With mBJ, we obtain for Bi1 Nb1 O6 Pb2 (Pmm2) (P = 6 GPa) a reciprocal of the direction-averaged inverse hole effective mass of 0.663 m0.
With PBEsol, we obtain for Al2 Ge2 La1 (P-3m1) a V/N of 22 Å^3/atom. Experiment gives it a volume of 22.43 Å³/atom (diffraction).
Calculations on Al1 In2 O6 Sc1 (Cm) (-3% strain applied along the [100] axis) with LDA yield an electron effective mass of 0.29 m0.
With PW91, we obtain for ordered PtGe0.5Si0.5 (Pmc2_1) ((001) plane strained biaxially by -1%) a DOS near EF (about ±0.2 eV) of 0.232 states/eV per atom.
With PET-OMat-S (machine-learned potential), we obtain for Ag1 Mo3 (Pm-3m) (remark: without LO-TO splitting) a highest Γ-point phonon frequency of 220 cm-1.
With PBE, we obtain for thortveitite (scandium pyrosilicate) ((001) plane strained biaxially by +2%) a maximum first-shell Si–neighbour separation r_max of 1.650 Å and an out-of-plane strain normal to (001) of -1.951 %.
Calculations on Ba1 O6 Sr1 Zr2 (P4/mmm) (P = 4.5 GPa) with r2SCAN yield an a of 5.860 Å, a cell length c of 4.141 Å, a theoretical density of 5.879 g cm⁻³, a mean NN distance of 2.241 Å, a shortest Ba nearest-neighbour distance of 2.930 Å and a maximum first-shell Ba–neighbour separation r_max of 2.947 Å.
With PBE, we obtain for In3GaP4 (P-43m) (on the lattice of In3GaAs4) a mean NN distance of 2.582 Å and a mean P-site bond distance (CN = 4) of 2.635 Å.
Calculations on Al1 B1 P2 (P3m1) with PBE yield a ΔHf of -0.2 eV/atom.
With PBE+rVV10L+U, we obtain for tetragonal strontium titanium oxide (remark: doubtful: it includes the strain energy of another functional's geometry) a relative energy E_rel (reference: P63/mmc structure) of -55.64 meV/atom.
Calculations on Ta1 W2 Zr1 (P2/m) with SevenNet-0 (machine-learned potential) yield a lowest Γ-point phonon frequency excluding acoustic modes (imaginary reported as negative) of 50.00 cm-1.
With PBEsol, we obtain for silver lead diphosphate (Ag2PbP2O7) (P-1) a V/N of 14 Å^3/atom. Experimentally, it has a volume of 14.17 Å³/atom (diffraction).
With PBE, we obtain for Mn6RuPtN2 (P4/mmm) (remark: doubtful) a DOS near EF (about ±0.2 eV) of 0.707 states/eV per atom, a spin polarization ratio near the Fermi energy of 12.92 % and a maximum local spin moment of 3.230 Bohr magnetons.
With GFN1-xTB (tight binding), we obtain for ordered AlP0.5As0.5 (R3m) (under uniaxial strain of +3% in the [0001] direction, other dimensions fixed) a ΔE vs. the undeformed cell of 7.358 meV/atom and an applied uniaxial stress (σ > 0 for tension) of 3.566 GPa.
With PBEsol, we obtain for Co2 Ni1 Ru1 Si8 (P4/mmm) a V/N of 13 Å^3/atom.
Calculations on a sheet of Sn4N4Cl3Br with PBEsol yield an average in-plane Young's modulus of the sheet of 122.6 N/m.
With PBE+D3, we obtain for Ba1 I2 Li4 Se2 (P4/mmm) a ΔHf of -1.4 eV/atom.
With RPBE, we obtain for C3 Ge1 Si4 (Pm) ((001) plane strained biaxially by +2%) a calculated VBM–CBM gap of 0.0 eV.
Calculations on La2Ag4CdGa (R-3m) with PBE yield a DOS near EF (about ±0.2 eV) of 0.535 states/eV per atom.
Calculations on Cu1 O2 Sn1 (P4mm) (-1.5% strain applied along the [100] axis) with LDA yield a DOS near EF (about ±0.2 eV) of 0.361 states/eV per atom, a ⟨vF⟩ of 3.843 10⁵ m/s and an applied uniaxial stress (σ > 0 for tension) of -2.195 GPa.
With PBE, we obtain for In1 Na1 Se2 (R-3m) (keeping the NaVSe2 lattice) a mean NN distance of 2.740 Å and a mean In-site bond distance (CN = 6) of 2.703 Å.
With PET-OMat-S (machine-learned potential), we obtain for ThIrPb (P-62m) an elastic constant C44 of 58.20 GPa, a VRH Poisson's ratio of 0.320, a polycrystalline P-wave velocity of 3.590 km s⁻¹, an aggregate shear-wave velocity VS of 1.847 km s⁻¹ and a Debye temperature (elastic) of 213.7 K.
With PET-OMat-S (machine-learned potential), we obtain for Ag1 B2 Co1 Er1 (I-4m2) a V/N of 13 Å^3/atom.
Calculations on ordered Ga0.875Al0.125Sb (Pmm2) with LDA yield a ΔHf of -0.2 eV/atom.